Calculated properties

Q: What does DFT (PBE) give for a (010) slab of ordered Zr$_{0.5}$Ti$_{0.5}$FeH (No. 38) (6.0 Å film) (remark: doubtful)?
A: The largest atomic spin magnetic moment is 1.994 μB.

Task: estimate the DFT (PBE) result for Gd$_4$O$_4$SeS (No. 10).
Answer: largest atomic spin magnetic moment 6.772 μB and mixing enthalpy with respect to P$\bar{3}$m1 Gd$_2$O$_2$Se and P$\bar{3}$m1 Gd$_2$O$_2$S 4.686 meV atom⁻¹

Task: estimate the DFT (PBE) result for Mg$_{16}$O$_{15}$N (No. 229).
Answer: largest atomic spin magnetic moment 0.768 μB

Q: What does DFT-LDA give for layered Li2MnO3 (C2/m)?
A: The largest atomic spin magnetic moment is 2.273 μB.
Measurements on Li2MnO3 (C2/m) find an ordered moment of 2.296 μB (single crystal, for Mn, 10 K, single-crystal neutron diffraction).

Q: What does HSE03 give for a sheet of H2NiO2 (P-3m1) (2 layers)?
A: The largest atomic spin magnetic moment is 1.725 μB.

Q: What does DFT (PBE) give for Ca$_2$Mn$_3$O$_8$ (No. 12)?
A: The largest atomic spin magnetic moment is 2.925 μB.
Measurements on it find an ordered moment of 2.5 μB (for Mn, 4 K, neutron powder diffraction).

Q: What does DFT-LDA give for CrMnO$_4$ (No. 11)?
A: The largest atomic spin magnetic moment is 2.733 μB.

Task: estimate the DFT-LDA result for a two-dimensional crystal of CdI2-type manganese(II) iodide (2 layers) (remark: not the ground state).
Answer: largest atomic spin magnetic moment 4.217 μB

Q: What does LDA (VWN) give for TiVS$_4$ (No. 10) (remark: doubtful)?
A: The largest atomic spin magnetic moment is 0.000 μB.

Task: estimate the PBE+D3 result for a neutral arsenic-site vacancy ($\mathrm{V_{As}}$) in Al$_3$PAs$_2$ (No. 44) (30-atom cell).
Answer: largest atomic spin magnetic moment 0.272 μB

Task: estimate the DFT (PBE) result for the (0001) surface of CoTiO3 (R-3) (14.0 Å film).
Answer: largest atomic spin magnetic moment 2.474 μB

Q: What does r2SCAN meta-GGA give for Ni$_6$GaSi (No. 123)?
A: The largest atomic spin magnetic moment is 0.260 μB.

Q: What does r2SCAN meta-GGA give for gaspéite (nickel carbonate)?
A: The largest atomic spin magnetic moment is 1.674 μB.
As measured, NiCO3 (R-3c) has an ordered moment of 1.9 μB (for Ni, at 4.5 K, by neutron diffraction, on a powder).

Q: What does mBJ give for potassium chromium disulfide (No. 166)?
A: The largest atomic spin magnetic moment is 2.833 μB.
As measured, KCrS2 (R-3m) has an ordered moment of 3.04 μB (powder, for Cr, neutron diffraction).

Q: What does DFT (PBEsol) give for Na$_2$MnCoAs$_2$ (No. 115) (remark: doubtful)?
A: The largest atomic spin magnetic moment is 2.236 μB.

Q: What does DFT-LDA give for a two-dimensional crystal of chromium silicon telluride (No. 148) (1 layer)?
A: The largest atomic spin magnetic moment is 2.830 μB and the harmonic mean of the directional hole effective masses is 0.289 m0.